First-principles data

| compound | space group | case | theory | remark | result | measured |
|---|---|---|---|---|---|---|
| K2AgLuCl6 | Fm-3m | at 4 GPa | HSE06+D3(BJ)-ATM | - | calculated band gap 5.01 eV | - |
| tungsten diselenide | - | freestanding sheet | HSEsol | - | ionization energy 5.59 eV | - |
| C54 TiSi2 | Fddd | -2.4% biaxial strain in the (010) plane | r2SCAN | doubtful: it includes the strain energy of another functional's geometry | energy relative to the unstrained cell 15.75 meV/atom | - |
| trigonal BaSrHgAs2 | P3m1 | +3% strain applied along the [1-100] axis | PET-MAD-S 1.6 (machine-learned potential) | - | energy relative to the unstrained cell 3.853 meV/atom; uniaxial stress, positive in tension 1.322 GPa | - |
| monoclinic GeCO4 | C2 | at a pressure of 7.5 GPa | HSE06 | - | calculated smallest direct gap 5.288 eV | - |
| orthorhombic Hg2PbSnS4 | Cmmm | - | LDA | - | volume 21.7 Å³/atom | - |
| TiSO5 | Pnma | - | TPSS | - | volume 14.1 Å³/atom | volume = 12.95 Å³/atom (298 K, diffraction) |
| monoclinic ordered Sb2S1.5Te1.5 | C2/m | at a pressure of 3 GPa | r²SCAN+D3(BJ) | - | lattice constant a 19.80 Å; lattice constant b 4.022 Å; lattice constant c 6.806 Å; density 5.941 g/cm³; mean distance to the nearest neighbour 2.738 Å | - |
| monoclinic lithium carbonate | C2/m | - | PBEsol | - | mean electron effective mass 1.66 m_e | - |
| purple plague (AuAl2) | Fm-3m | +1.5% strain applied along the [001] axis | PBEsol | - | volume 18.1 Å³/atom | unstrained AuAl2 (Fm-3m): volume = 18.00 Å³/atom (diffraction) |
| tetragonal La2CoCuSb4 | P-4m2 | - | WC | - | net magnetic moment 0.13 μB/atom | - |
| orthorhombic ordered ZrS1.5Te0.5 | Pmn21 | -3% equibiaxial strain in (010) | rev-vdW-DF2 | - | lattice constant a 3.488 Å; lattice constant b 13.30 Å; lattice constant c 6.091 Å; density 4.774 g/cm³; mean distance to the nearest neighbour 2.566 Å; shortest distance from Te to its first shell of neighbours 2.861 Å | - |